Computed values

compound  symmetry  case  functional  result  measured
TiWTaAl  F$\bar{4}$3m, #216  -  EAM (force field)  longitudinal wave velocity of the polycrystalline aggregate 4.603 km/s; v$_t$ (polycrystal) 2.150 km/s; Debye temperature from elastic constants 276.9 K  -
ZnO  F-43m  -2% uniaxial strain along [001]  PBEsol  Hill shear modulus 38.38 GPa; Young's modulus (Voigt–Reuss–Hill average) 106.0 GPa; strain energy 0.900 meV/atom; ν (Hill average) 0.381; longitudinal wave velocity of the polycrystalline aggregate 5.888 km/s  unstrained ZnO (P63mc): Young's modulus 123.6 GPa (single crystal, 298 K); unstrained ZnO (hexagonal, P63mc): Poisson's ratio 0.358 (polycrystal, 293 K); unstrained ZnO (hexagonal, point group 6mm, P63mc): longitudinal speed of sound 6400 m/s (single crystal, extensional mode); unstrained ZnO (wurtzite, P63mc): shear modulus 43 GPa (single crystal, average computed from measured stiffnesses)
KLaS$_2$ (potassium lanthanum sulfide)  R$\bar{3}$m, #166  +4.5% biaxial strain in the (0001) plane  LDA  strain energy 31.64 meV/atom; mean in-plane stress (negative in compression) 3.960 GPa  -
half-Heusler YNiBi  -  -  PBEsol  lattice parameter a 6.390 Å; crystal density 9.078 g/cm^3; average nearest-neighbor distance 2.767 Å; Y–neighbour distance averaged over the 4 closest atoms 2.767 Å  a = 6.41 Å (half-Heusler (MgAgAs type), single crystal, X-ray diffraction)